Calculated properties

| Compound | Space group | Theory | Calculated bandgap energy [eV] | experimental value |
|---|---|---|---|---|
| Pd₆Ag₃Te (palladium silver telluride) | P2₁/m, #11 | HSE06 hybrid DFT | 0.00 | - |
| Pb₁₅TiO₁₇ (lead titanium oxide) | Pmm2, #25 | HSE06 hybrid DFT | 2.17 | - |
| Ag₂InGaS₄ (silver indium gallium sulfide) | I-42m, #121 | HSE06 hybrid DFT | 1.54 | - |
| CaInON | Pca2₁, #29 | HSE06 hybrid DFT | 2.02 | - |
| wurtzite BeTe | - | HSE06+D3 | 2.75 | BeTe (zinc blende, F-43m): band gap 2.8 eV (300 K, indirect, optical reflection) |
| Y₄ZnTe₃ (yttrium zinc telluride) | Pm-3m, #221 | r²SCAN+rVV10 | 0.00 | - |
| EuSnI₄ (europium tin iodide) | P2/m, #10 | HSE06 hybrid DFT | 2.56 | - |
| BaZrN2 | P4/nmm | HSE06 hybrid DFT | 2.07 | band gap 1.97 eV (polycrystal, optical absorption edge) |
| cubic perovskite CsCaF₃ | - | HSE06 hybrid DFT | 9.25 | - |
| cubic antiperovskite Ca₃BiN | - | G0W0 with spin-orbit coupling | 1.07 | - |
| LiNbO3-type ZnTiO₃ | R3c, #161 | HSE06 hybrid DFT | 4.56 | ZnTiO3 (R-3): band gap 3.1 eV |
| Mo4Ru | R-3m | r2SCAN meta-GGA | 0.00 | - |
| BaSb₂O(BO₃)₂ | P6₃/m, #176 | G0W0 with spin-orbit coupling | 3.91 | - |
| Sb₂TeSe₂ | R3m, #160 | HSE06 hybrid DFT | 0.64 | - |
| In₄AsP₃ | I-42m, #121 | HSE06 hybrid DFT | 1.16 | - |
| Ba₂HfS₄ (barium hafnium sulfide) | I4/mmm, #139 | G0W0 with spin-orbit coupling | 2.08 | - |